Computed values

r²SCAN run on SnGeSb2Te5 in Cm finished: formation energy = -0.10 eV per atom
PBE run on Mg2Ti3O8 in P6_3mc finished: formation energy = -2.97 eV per atom
BLYP run on Hf2AlTiC4 in Pmmm, [100] axis strained uniaxially by -0.5% finished: density of states within about 0.2 eV of the Fermi level = 0.325 states/eV per atom
PBEsol run on TiW3 in P2/m finished: density of states within about 0.2 eV of the Fermi level = 0.849 states/eV per atom
PBEsol run on LaFeO3 in Pm-3m finished: formation energy = -2.50 eV per atom [expt.: LaFeO3 (Pnma): formation enthalpy -1351 kJ/mol (compiled experimental thermochemistry)]
revPBE+D3(BJ) run on ordered Sn1.5Ge0.5C in P3m1, under biaxial strain of -3.6% in the (0001) plane, other dimensions fixed finished: density of states within about 0.4 eV of the Fermi level = 0.203 states/eV per atom, mean in-plane stress, positive in tension = -7.762 GPa
PBE run on Ga7CCl12 in R-3, pressure: 2 GPa finished: volume = 20.9 Å³ per atom
PBE run on ordered Na0.5Li0.5NbO3 in R3, [0001] axis strained uniaxially by -1.5% finished: mean transverse strain = 0.349 %